According to HSE06@PBE, YTaO4 (space group P2_1) has a computed band gap of 5.04 eV. In the lab, YTaO4 (phase not stated) shows an optical gap of 5.0 eV (luminescence excitation spectrum).
According to PET-OMat-S (machine-learned potential), a K dopant on a Sr site in SrB4S7 (space group Pmn2_1) (sublattice concentration 1/4) has a substitution energy of 2.29 eV.
According to MACE-MPA-0 (machine-learned potential), a C dopant on an As site (next to 2 Al, 2 Ga and 2 Sc) in ScGaAl2As4 (space group I4/mmm) (sublattice concentration 1/16) has a substitution energy of 1.81 eV.
At the DFT (r2SCAN) level, a Pb dopant on an Al site in KAlSeTe (space group Fmmm) (sublattice concentration 1/8) shows a computed widest gap near the Fermi level of 1.727 eV and a computed gap between filled and empty levels of 0.062 eV.
At the DFT (PBE) level, RuNi (space group P4/mmm) shows a density of states within about 0.2 eV of the Fermi level of 1.423 states/eV per atom.
According to PBE+D3(BJ), an isolated sheet of Ga4Te3Se (remark: doubtful) has an electron affinity of 4.01 eV.
According to DFT-LDA, ZrTiNb (space group P-6m2) (remark: doubtful: it includes the strain energy of another functional's geometry) has an energy of mixing from ZrTi2 and ZrNb2 in the P-6m2 structure of 29.05 meV/atom.
According to optB86b-vdW, an isolated sheet of MgCdCl4 (space group C2/m) (layer number N = 1) has an ionization potential of 8.02 eV.
According to DFT (PBE), the (100) surface plane of NbMo (space group Cmmm) (6.5 Å thick layer) has a surface energy of 3.14 J/m².
According to SevenNet-l3i5 (machine-learned potential), Ge2N2O (space group Cmc2_1) has a volume of 14.2 Å³ per atom. In the lab, it shows a volume of 13.68 Å³/atom (diffraction).
At the DFT (PBE) level, the (100) surface of TaNbCTe (space group Imm2) (4.8 Å film) shows a work function of 4.08 eV.
At the DFT (PBE) level, MgCd2Zn2CoO6 (space group Cm) shows a net moment of 0.26 μB per atom.
At the hybrid DFT (HSE06) level, TiSiN2O (space group Cc) shows a computed smallest direct gap of 3.812 eV.
At the DFT (PBEsol) level, the (010) surface plane of PtPdSe4 (space group P2_1/c) (5.9 Å thick layer) shows a computed smallest direct gap of 1.020 eV.
According to DFT (PBE), the (11-20) surface plane of SrPtAs (space group P6_3/mmc) (4.3 Å thick layer) has a density of states within about 0.4 eV of the Fermi level of 0.598 states/eV per atom.
According to DFT (r2SCAN), the (110) surface plane of BN (space group F-43m) (5.1 Å thick layer) has an ionization potential of 6.75 eV.
At the r2SCAN+D3(BJ) level, Mo4SSe7 (space group Cm) shows a mean spacing of the layers of 6.458 Å.
At the DFT (PBEsol) level, Ti2Cr6CN3 (space group C2) shows a mean distance from Ti to its 3 nearest neighbours of 2.004 Å and a mean distance from Cr to its 3 nearest neighbours of 1.935 Å.
According to DFT (PBEsol), a P dopant on an As site (8-fold site) in RbCd4As3 (space group R-3m) (sublattice concentration 1/12) has a density of states within about 0.4 eV of the Fermi level of 0.084 states/eV per atom.
According to DFT (PBE), the (001) surface plane of Cu3Al2 (space group C2/m) (12.7 Å thick layer) (remark: doubtful: it includes the strain energy of another functional's geometry) has a surface energy of 1.40 J/m².
According to PET-MAD-S 1.6 (machine-learned potential), SnSi5Ge6 (space group Pm) has an energy of formation of 0.04 eV per atom.
According to PBEsol+D3(BJ), SiSn (space group P-6m2) has a volume of 26.1 Å³ per atom.
At the SevenNet-0 (machine-learned potential) level, TlYS2 (space group R-3m) shows a volume of 26.7 Å³ per atom.
According to BLYP, the (010) surface plane of PtNiCu2 (space group Cm) (6.6 Å thick layer) (remark: doubtful: it includes the strain energy of another functional's geometry) has a surface energy of 1.51 J/m².
According to DFT (PBEsol), the (100) surface plane of CaNi2P2 (space group I4/mmm) (3.9 Å thick layer) has a mean distance to the nearest neighbour of 2.287 Å, a distance between the film's outermost nuclei of 2.083 Å and a shortest distance between two atoms of 2.176 Å.
At the PET-OMat-S (machine-learned potential) level, the (100) surface of AlCu (space group C2/m) (12.9 Å film) shows a surface energy of 0.75 J/m².
At the PBE+D3(BJ) level, Si6C5Ge (space group Pmm2) shows a density of states within about 0.4 eV of the Fermi level of 0.081 states/eV per atom.
According to MEAM (force field), CoCu2 (space group P-3m1) has an elastic constant C44 of 45.94 GPa, a Poisson's ratio (Hill average) of 0.347, a longitudinal speed of sound in a polycrystal of 5.347 km/s, a transverse speed of sound in a polycrystal of 2.587 km/s and an elastic Debye temperature of 381.8 K.
According to DFT (PBE), the (100) surface plane of Ni2PI (space group Pmn2_1) (7.0 Å thick layer) has a mean distance to the nearest neighbour of 2.258 Å, a distance between the film's outermost nuclei of 5.718 Å and a shortest distance between two atoms of 2.133 Å.
At the DFT (PBEsol) level, C substituting for N (site 6 of 6) in InAl5N6 (space group P3m1) (1 in 24) shows a lattice constant a of 3.170 Å, a lattice constant c of 15.55 Å, a mean distance from the doped site to its 4 nearest neighbours of 2.050 Å and a change in volume per atom of 0.328 %.
At the PET-OMat-S (machine-learned potential) level, Zr2PtNi (space group Amm2) shows a shear modulus (Hill average) of 42.87 GPa, a Young's modulus (Hill average) of 117.5 GPa, a Poisson's ratio (Hill average) of 0.370, a longitudinal speed of sound in a polycrystal of 4.558 km/s, a transverse speed of sound in a polycrystal of 2.072 km/s and an elastic Debye temperature of 264.7 K.
At the DFT (PBEsol) level, kotoite-type Mg3B2O6 shows a lattice constant a of 4.503 Å, a lattice constant b of 5.378 Å, a lattice constant c of 8.426 Å, a density of 3.101 g/cm³, a mean distance to the nearest neighbour of 1.571 Å and a mean distance from Mg to its 6 nearest neighbours of 2.099 Å. Experiment gives it a = 4.497, b = 5.398, c = 8.416 Å (diffraction, on the paper's own axes) and a density of 3.06 g/cm³ (kotoite, calculated from X-ray cell).